Calculated properties

Within optB88-vdW, orthorhombic SnSe in Pnma is found to have a volume of 29.9 Å³ per atom. When SnSe (Fm-3m) is measured, the volume is 27.27 Å³/atom (diffraction).
Within SevenNet-0+D3(BJ) (machine-learned potential), Hg₅CdSe₆ in Pm is found to have a volume of 29.5 Å³ per atom.
Within PET-OMat-S (machine-learned potential), ordered In₀.₄Al₀.₆P in Imm2 is found to have a volume of 22.9 Å³ per atom.
Au3CuSn4 in C2/m was studied in GGA-PBE, where its volume equals 22.7 Å³ per atom.
Within RPBE, AlTa₃Si₂C₅ in Cm is found to have a volume of 11.0 Å³ per atom.
Within GGA-PBEsol, HfGeO₄ in Cmmm is found to have a volume of 11.0 Å³ per atom. As measured, HfGeO4 (I41/a) has a volume of 10.34 Å³/atom (diffraction).
PbNbSr₂O₆ in P4/mmm was studied in GGA-PBE, where its volume equals 15.4 Å³ per atom.
3C-GeC was studied in SevenNet-0 (machine-learned potential), where its volume equals 12.2 Å³ per atom.